First-principles data

Calculations on IrSb3 in Im-3 with PBEsol yield a unit-cell parameter a of 9.278 Å. Measurements on it find a = 9.253 Å. With PBE+D3, we obtain for xenotime terbium orthophosphate a G (polycrystalline average) of 60.7 GPa, a polycrystalline Young's modulus E of 160 GPa, an isotropic transverse contraction ratio of 0.317, an elastic stiffness constant C11 of 273 GPa, an elastic stiffness constant C12 of 28.6 GPa and an elastic stiffness constant C13 of 96.4 GPa. Calculations on beryllium iodide in I4₁/acd with r2SCAN+D4 yield a heat of formation of -0.67 eV/atom. When BeI2 (phase not stated) is measured, the formation enthalpy is -192.5 kJ/mol, or -0.665 eV/atom (298.15 K). Calculations on tetraiodosilane in Pa3̄ with MS2 yield a mean atomic volume of 49.0 A^3/atom. In the lab, it shows a volume of 42.98 Å³/atom (diffraction). Calculations on kagome CsTi₃Bi₅ with vdW-DF2, Reuss's bound, as under hydrostatic pressure yield a bulk modulus B_0 of 18 GPa. With vdW-DF3-opt2, we obtain for defect chalcopyrite cadmium indium telluride a heat of formation of -0.32 eV/atom. With r2SCAN+rVV10, we obtain for diamond-cubic germanium in Fd3̄m a calculated E_g^dir of 0.47 eV. With MS2, we obtain for 1T-titanium ditelluride a unit-cell parameter a of 3.732 Å and a cell parameter along the c axis of 6.626 Å. Measurements on it find a = 3.782, c = 6.552 Å (hexagonal). With r2SCANh, we obtain for KCN in Pmmn a calculated E_g^dir of 6.86 eV. With HSE06+D3, we obtain for wurtzite zinc(II) sulfide in P6₃mc a heat of formation of -0.96 eV/atom. In the lab, ZnS (cubic, F-43m) shows a formation enthalpy of -205.2 kJ/mol (298 K). Calculations on CaPtO₃ in Cmcm with revPBE+D3 yield a bulk modulus B_0 of 157 GPa. Calculations on barite-type barium chromate with r²SCAN yield a mean atomic volume of 15.4 A^3/atom. Experimentally, it has a volume of 15.38 Å³/atom (diffraction). With OFR2, we obtain for lacunar spinel GaMo₄S₈ in F4̄3m a unit-cell parameter a of 9.724 Å. When GaMo4S8 (F-43m) is measured, a = 9.73 Å (single crystal, X-ray diffraction). With RPBE, we obtain for AlB2-type hafnium diboride a G (polycrystalline average) of 232 GPa, a polycrystalline Young's modulus E of 527 GPa, an isotropic transverse contraction ratio of 0.134, an elastic stiffness constant C11 of 575 GPa, an elastic stiffness constant C12 of 63.8 GPa and an elastic stiffness constant C13 of 115 GPa. Experiment gives it a shear modulus of 228 GPa, a Young's modulus of 500 GPa (298 K) and a Poisson's ratio of 0.118. With r2SCAN with its own U and V, we obtain for K₂Mn(SO₄)₂·2H₂O in P1̄ (r2SCAN+U relaxed structure) a spin magnetic moment of Mn of 4.33 Bohr magnetons. Calculations on potassium dimolybdate in P1̄ with PBE+D3 (remark: of the electrons alone, at long wavelengths) yield a refractive index n of 1.81 and a refractive index anisotropy (Δn) of 0.238. Calculations on B20 rhenium monosilicide with rVV10 yield a mean atomic volume of 14.1 A^3/atom. Experiment gives ReSi (P213) a volume of 13.61 Å³/atom (diffraction). Calculations on ScNi₂ in Fd3̄m with BLYP yield a unit-cell parameter a of 6.998 Å. In experiments on ScNi2 (Fd-3m), a = 6.906 Å (diffraction). Calculations on SrBi₂O₆ in P3̄1m with PBEsol yield a unit-cell parameter a of 5.571 Å and a cell parameter along the c axis of 5.342 Å. In experiments on it, a = 5.541, c = 5.34 Å (diffraction). With r2SCAN+D3, we obtain for HoNiSb in F4̄3m a unit-cell parameter a of 6.252 Å. As measured, it has a = 6.262 Å (MgAgAs type (half-Heusler)). With PBEsol, we obtain for NiWO4 in P2/c (remark: of the electrons alone, at long wavelengths) a refractive index n of 3.19 and a refractive index anisotropy (Δn) of 0.307. With HSE06, we obtain for K₂Ca(CO₃)₂ in R3̄m an elastic stiffness constant C33 of 48.5 GPa, an elastic stiffness constant C44 of 14.2 GPa and an elastic stiffness constant C66 of 40.8 GPa. With LDA, we obtain for V2AlC MAX phase in P63/mmc a heat of formation of -0.58 eV/atom. In the lab, it shows a formation enthalpy of -188 kJ/mol (give or take 0.037, at 298 K, from a reaction's equilibrium temperature). With DD-RSH-CAM with spin-orbit coupling, we obtain for CsNbB₂O₆ in Pmn2₁ (at the r²SCAN equilibrium geometry) a calculated energy band gap of 6.81 eV.